Ba2ZnS3 [Pnma] was studied in r2SCANh, where its computed least direct gap equals 2.95 eV and its density equals 4.49 g/cm³. In the lab, it shows a band gap of 3.18 eV (powder, optical absorption spectrum) and a density of 4.52 g/cm³ (orthorhombic, calculated from lattice parameters).
Within r2SCANh, Ag3Al2Te4I [Cm] is found to have a computed least direct gap of 1.19 eV, a density of 5.28 g/cm³ and an energy above competing phases of 43 meV/atom.
Within HSE, Li3AgS2 [P42/mcm] is found to have a computed least direct gap of 3.77 eV.
NiMnTeO6 [P312] was studied in r2SCAN+U, where its computed least direct gap equals 2.63 eV.
Y2Cu2SeS3 [P-1] was studied in HSE, where its computed least direct gap equals 1.95 eV.
LuAgOSe [R-3m] was studied in HSE, where its computed least direct gap equals 1.07 eV.
RbCd2Zn2Sb3 [P63/mmc] was studied in HSE, where its computed least direct gap equals 0.72 eV.
Ge3HS5Cl [P1] was studied in HSE, where its computed least direct gap equals 4.09 eV.
Within r²SCAN, MnIF7 [C2/m] is found to have a computed least direct gap of 2.14 eV.
Within r2SCANh, lithium metaborate [P21] is found to have a computed least direct gap of 6.93 eV. Measurements on LiBO2 (P21/c) find an optical gap of 7.56 eV (vacuum-UV transmission cutoff).
ammonium bromide [P-43m] was studied in HSE, where its computed least direct gap equals 5.58 eV.
Within HSE, Ga4SeS5 [P1] is found to have a computed least direct gap of 2.55 eV.